Simulation summary

With r2SCAN+D3(BJ), we obtain for Br3H2ISc2 (P3m1, No. 156) (remark: doubtful: two programs disagree under rev-vdW-DF2) a harmonic average of the effective mass of holes over crystal directions of 1.238 mₑ. With TASK, we obtain for AgAuBaSeSiTe3 (P1, No. 1) a harmonic average of the effective mass of holes over crystal directions of 0.386 mₑ. Calculations on C9H8BrNO (P-1, No. 2) with rVV10 yield a harmonic average of the effective mass of holes over crystal directions of 3.319 mₑ. With PBEsol, we obtain for Br6Cs2MgPd (I4/mmm, No. 139) a harmonic average of the effective mass of holes over crystal directions of 2.262 mₑ and a median photon energy hν for optical transitions of 3.026 eV. With optB88-vdW, we obtain for C2MnO6Pb (R-3m, No. 166) (remark: doubtful) a harmonic average of the effective mass of holes over crystal directions of 1.669 mₑ. Calculations on Bi2O2Se (I4/mmm, No. 139) (ε_[100] = -1.6%, uniaxial) with r²SCAN yield a harmonic average of the effective mass of holes over crystal directions of 0.502 mₑ, an E_strained − E_unstrained of 2.030 meV/atom and a longitudinal stress in uniaxial tension (+) or compression (−) of -2.074 GPa. Experiment gives unstrained Bi2O2Se (I4/mmm) a hole mass of 0.3 m_e (single crystal, transverse, ARPES). With r²SCAN, we obtain for CaO12Sr3Zr4 (P-42m, No. 111) (remark: doubtful) a harmonic average of the effective mass of holes over crystal directions of 2.885 mₑ. Calculations on CTe2 (Pbcn, No. 60) with r²SCAN yield a harmonic average of the effective mass of holes over crystal directions of 0.490 mₑ.